We ran PET-OMat-S (machine-learned potential) on Na9NTe3 (space group Pm-3m) and found that its enthalpy of formation is -0.6 eV/atom.

We ran r²SCAN on Sn7Si2C (space group R3m, #160) and found that its enthalpy of formation is 0.6 eV/atom.

When CoCrF6 (space group R-3, #148) is calculated with r²SCAN, the enthalpy of formation is -2.6 eV/atom.

We ran PET-OMAD-S (machine-learned potential) on GeIn2Te4 (space group I-4m2, #119) and found that its enthalpy of formation is -0.1 eV/atom.

When Al3SbSeS2 (space group Cm, #8) is calculated with rev-vdW-DF2, the enthalpy of formation is -0.4 eV/atom.

We ran SevenNet-0 (machine-learned potential) on MgGa2O4 (space group R3m, #160) and found that its enthalpy of formation is -2.1 eV/atom.

When Mn2CoIn (space group F-43m, #216) is calculated with SOGGA (remark: doubtful), the enthalpy of formation is 0.1 eV/atom.

When ZrAgGa (space group P63/mmc) is calculated with revTPSS (remark: doubtful: it includes the strain energy of another functional's geometry), the enthalpy of formation is -0.4 eV/atom.

We ran MACE-MPA-0 (machine-learned potential) on CoIn4Ni8 (space group C2/m) and found that its enthalpy of formation is 0.0 eV/atom.

When Fe3Pd8 (space group C2/m, #12) is calculated with PBEsol, the enthalpy of formation is -0.1 eV/atom.

When Mg2Al2O5 (space group P63/mmc) is calculated with MACE-MPA-0 (machine-learned potential), the enthalpy of formation is -2.9 eV/atom.

In experiments on YAg (Pm-3m), the formation enthalpy is -53.6 kJ/mol, or -0.278 eV/atom. When YAg (space group Cmcm, #63) is calculated with r2SCAN+SOC, the enthalpy of formation is -0.3 eV/atom.